DFT results

Q: What does MACE-MPA-0 (machine-learned potential) give for PtPdNa4As4 [C2/m]?
A: The E_form is -0.44 eV/atom.

Task: estimate the HSE06@PBE result for a two-dimensional structure of SnSe.
Answer: calculated band-gap energy 1.15 eV

Task: estimate the PBE result for a neutral Pt vacancy in L12 Pd3Pt [Pm-3m] (32-atom cell) (remark: doubtful).
Answer: N(E) within ~0.4 eV of E_F 1.631 states/eV per atom

Task: estimate the rVV10 result for a (101)-oriented film of InRbTe2 (about 8 Å thick, with Au for the outermost Rb).
Answer: ionisation energy 5.27 eV

Q: What does PBEsol give for SnSi2GeO8 [C2]?
A: The calculated density is 3.385 g/cm^3, the ⟨d_NN⟩ is 1.668 Å, the a-axis length is 7.137 Å, the cell length b is 7.121 Å, the length of lattice vector c is 7.250 Å and the conventional unit cell angle β is 90.00 °.

Task: estimate the PBE result for a (010)-oriented surface of Al3CuCoRu [Amm2] (4.1 Å film).
Answer: total magnetic moment per atom 0.06 Bohr magnetons per atom

Q: What does r2SCAN+SOC give for Sn substituting for Hf in rock-salt HfN [Fm-3m] (25% Sn) (remark: doubtful)?
A: The N(E) within ~0.4 eV of E_F is 0.335 states/eV per atom.

Task: estimate the PET-MAD-S 1.6 (machine-learned potential) result for orthorhombic RuB2.
Answer: V/N 9.0 Å^3/atom
Experimentally, it has a volume of 8.97 Å³/atom (diffraction).